First-principles data

- molybdenum: rev-vdW-DF2 longitudinal acoustic velocity (v_L) 6.50 km s⁻¹, transverse sound velocity v_t 3.45 km s⁻¹, T_D 458 K; vs measured: longitudinal speed of sound 6.451 km/s (298 K, quasi-isotropic), transverse speed of sound 3350 m/s, or 3.35 km/s (bcc), Debye temperature 460 K (calorimetric, low-temperature specific heat)
- alpha-Zr (P63/mmc): rev-vdW-DF2 longitudinal acoustic velocity (v_L) 4.62 km s⁻¹, transverse sound velocity v_t 2.22 km s⁻¹, T_D 260 K; vs measured: longitudinal speed of sound 4.65 km/s (polycrystal, 293 K), transverse speed of sound 2.25 km/s (polycrystal, 293 K), Debye temperature 291 K (calorimetric, low-temperature limit)
- Eu1 Ir2 Si2 (I4/mmm): r2SCAN+D4 longitudinal acoustic velocity (v_L) 5.06 km s⁻¹, transverse sound velocity v_t 3.07 km s⁻¹, T_D 391 K; vs measured: Debye temperature 270 K (single crystal, calorimetric, low-temperature specific heat)
- body-centered cubic potassium: optB88-vdW longitudinal acoustic velocity (v_L) 2.46 km s⁻¹, transverse sound velocity v_t 1.18 km s⁻¹, T_D 89.8 K; vs measured: longitudinal speed of sound 2.597 km/s, transverse speed of sound 1230 m/s (at 12 MHz), Debye temperature 89 K (bcc)
- 1T-chromium ditelluride: revTPSS longitudinal acoustic velocity (v_L) 3.06 km s⁻¹, transverse sound velocity v_t 1.67 km s⁻¹, T_D 185 K
- rock salt zirconium carbide: DFT-PBE longitudinal acoustic velocity (v_L) 8.18 km s⁻¹, transverse sound velocity v_t 4.97 km s⁻¹, T_D 694 K; vs measured: longitudinal speed of sound 8.24 km/s (298 K), Debye temperature 587 K (diffraction)
- gallium antimonide: LAK longitudinal acoustic velocity (v_L) 4.35 km s⁻¹, transverse sound velocity v_t 2.65 km s⁻¹, T_D 276 K; vs measured: longitudinal speed of sound 4.26 km/s (298 K), transverse speed of sound 2.52 km/s, Debye temperature 267 K
- rock-salt KBr (Fm-3m): DFT-PBEsol longitudinal acoustic velocity (v_L) 3.06 km s⁻¹, transverse sound velocity v_t 1.70 km s⁻¹, T_D 167 K; vs measured: longitudinal speed of sound 3.051 km/s (rock salt, single crystal, 300 K, Hill average of single-crystal constants, ultrasonic pulse), transverse speed of sound 1.695 km/s (isotropic speed), Debye temperature 179 K (298 K, from elastic constants, from room-temperature elastic constants)
- Ba6Ge25 (P4132): RPBE longitudinal acoustic velocity (v_L) 3.29 km s⁻¹, transverse sound velocity v_t 1.83 km s⁻¹, T_D 202 K; vs measured: Debye temperature 240 K (type-IX clathrate, heat capacity)
- rock salt europium sulfide: vdW-DF2 longitudinal acoustic velocity (v_L) 4.13 km s⁻¹, transverse sound velocity v_t 2.51 km s⁻¹, T_D 271 K; vs measured: Debye temperature 262 K (cubic)
- gupeiite (triiron silicide): revPBE longitudinal acoustic velocity (v_L) 6.72 km s⁻¹, transverse sound velocity v_t 3.51 km s⁻¹, T_D 512 K; vs measured: Debye temperature 501 K (from elastic constants at 0 K)
- chalcopyrite copper gallium diselenide (I-42d): optB86b-vdW longitudinal acoustic velocity (v_L) 4.33 km s⁻¹, transverse sound velocity v_t 2.26 km s⁻¹, T_D 265 K; vs measured: Debye temperature 280 K (chalcopyrite)
- lithium fluoride: BLYP longitudinal acoustic velocity (v_L) 7.01 km s⁻¹, transverse sound velocity v_t 4.15 km s⁻¹, T_D 661 K; vs measured: longitudinal speed of sound 7.32 km/s, transverse speed of sound 4.301 km/s (rock salt, 295 K, adiabatic, Hill average from single-crystal constants, ultrasonic pulse), Debye temperature 735 K (rocksalt, calorimetric, low-temperature limit)
- chalcopyrite cadmium germanium arsenide: rVV10 longitudinal acoustic velocity (v_L) 4.03 km s⁻¹, transverse sound velocity v_t 2.18 km s⁻¹, T_D 240 K; vs measured: longitudinal speed of sound 3.78 km/s, Debye temperature 253 K (single crystal)
- 211 MAX phase vanadium aluminum carbide: revTPSS longitudinal acoustic velocity (v_L) 8.64 km s⁻¹, transverse sound velocity v_t 5.31 km s⁻¹, T_D 766 K; vs measured: longitudinal speed of sound 7.989 km/s (polycrystal, ultrasonic speeds of sound), transverse speed of sound 4.913 km/s (polycrystal, ultrasonic speeds of sound), Debye temperature 658 K (polycrystal, calorimetric, low-temperature heat capacity)
- In3 Ru1 (P4_2/mnm): revPBE+D3 longitudinal acoustic velocity (v_L) 4.44 km s⁻¹, transverse sound velocity v_t 2.54 km s⁻¹, T_D 297 K; vs measured: Debye temperature 258 K (single crystal, calorimetric, specific heat)
- CrB-type ZrNi: PBE+D3 longitudinal acoustic velocity (v_L) 5.10 km s⁻¹, transverse sound velocity v_t 2.23 km s⁻¹, T_D 289 K; vs measured: Debye temperature 270 K (CrB type)
- Mg2Si (Fm-3m): r2SCAN+rVV10 longitudinal acoustic velocity (v_L) 7.97 km s⁻¹, transverse sound velocity v_t 5.06 km s⁻¹, T_D 600 K; vs measured: Debye temperature 578 K (from elastic constants, from measured elastic constants)
- CrP4 (C2/c): AM05 longitudinal acoustic velocity (v_L) 8.39 km s⁻¹, transverse sound velocity v_t 5.20 km s⁻¹, T_D 692 K
- α-lanthanum sulfide: BLYP longitudinal acoustic velocity (v_L) 4.51 km s⁻¹, transverse sound velocity v_t 2.34 km s⁻¹, T_D 259 K; vs measured: Debye temperature 317 K (α)
- AlB2-type manganese diboride (P6/mmm): SCAN longitudinal acoustic velocity (v_L) 8.95 km s⁻¹, transverse sound velocity v_t 5.60 km s⁻¹, T_D 913 K; vs measured: Debye temperature 630 K (calorimetric, low temperature, acoustic modes only convention, low-temperature heat capacity)
- Hg2 Pt1 (P4/mmm): OFR2 longitudinal acoustic velocity (v_L) 3.09 km s⁻¹, transverse sound velocity v_t 1.39 km s⁻¹, T_D 163 K; vs measured: Debye temperature 167 K (tetragonal, from two-phase Hg63Pt37 sample, Mössbauer recoil-free fraction)
- zinc-blende InSb (F-43m): SCAN longitudinal acoustic velocity (v_L) 3.60 km s⁻¹, transverse sound velocity v_t 1.99 km s⁻¹, T_D 200 K; vs measured: longitudinal speed of sound 3.66 km/s (298 K), transverse speed of sound 1.91 km/s (293 K), Debye temperature 206 K (calorimetric, limit T to 0 K)
- cubic yttrium oxide: vdW-DF2 longitudinal acoustic velocity (v_L) 6.64 km s⁻¹, transverse sound velocity v_t 3.52 km s⁻¹, T_D 466 K; vs measured: longitudinal speed of sound 6.66 km/s (cubic, polycrystal, 298 K, resonance), transverse speed of sound 3.67 km/s (polycrystal, 99.99% dense, ultrasonic pulse-echo), Debye temperature 465 K (cubic, single crystal)
- rock salt vanadium monoxide (Fm-3m): SCAN longitudinal acoustic velocity (v_L) 7.51 km s⁻¹, transverse sound velocity v_t 4.11 km s⁻¹, T_D 609 K; vs measured: Debye temperature 614 K
- aluminum: RPBE longitudinal acoustic velocity (v_L) 6.56 km s⁻¹, transverse sound velocity v_t 3.30 km s⁻¹, T_D 430 K; vs measured: longitudinal speed of sound 6.4 km/s (plate (bulk) velocity), transverse speed of sound 3.1 km/s (273 K), Debye temperature 385 K (calorimetric, Debye fit near T = 0.3 theta)
- MgO (Fm-3m): optB88-vdW longitudinal acoustic velocity (v_L) 9.58 km s⁻¹, transverse sound velocity v_t 5.97 km s⁻¹, T_D 923 K; vs measured: longitudinal speed of sound 9.7 km/s (periclase, 298 K, VRH aggregate from single-crystal moduli), transverse speed of sound 6.049 km/s (rock salt, 300 K, Hill average from single-crystal constants, ultrasonic pulse), Debye temperature 950 K (calorimetric, from low-temperature heat capacity)
- trirutile nickel tantalate: DFT-PBE longitudinal acoustic velocity (v_L) 6.00 km s⁻¹, transverse sound velocity v_t 3.21 km s⁻¹, T_D 463 K
- NaV2O4 (C2/c): vdW-DF-cx longitudinal acoustic velocity (v_L) 6.21 km s⁻¹, transverse sound velocity v_t 3.27 km s⁻¹, T_D 454 K
- Fe2P-type palladium silicide: DFT (LDA) longitudinal acoustic velocity (v_L) 5.51 km s⁻¹, transverse sound velocity v_t 2.47 km s⁻¹, T_D 339 K; vs measured: Debye temperature 337 K (calorimetric, low-temperature specific heat)
- bismuth copper oxyselenide (P4/nmm): rVV10 longitudinal acoustic velocity (v_L) 3.64 km s⁻¹, transverse sound velocity v_t 1.79 km s⁻¹, T_D 225 K; vs measured: longitudinal speed of sound 3290 m/s (298 K), transverse speed of sound 1.9 km/s, Debye temperature 243 K (polycrystal, from elastic constants, from ultrasonic speeds of sound)
- cobalt triantimonide (Im-3): PBE+U longitudinal acoustic velocity (v_L) 4.62 km s⁻¹, transverse sound velocity v_t 2.77 km s⁻¹, T_D 317 K; vs measured: longitudinal speed of sound 4.76 km/s (skutterudite, 298 K, 99% dense), transverse speed of sound 2.643 km/s, Debye temperature 307 K (from the speed of sound)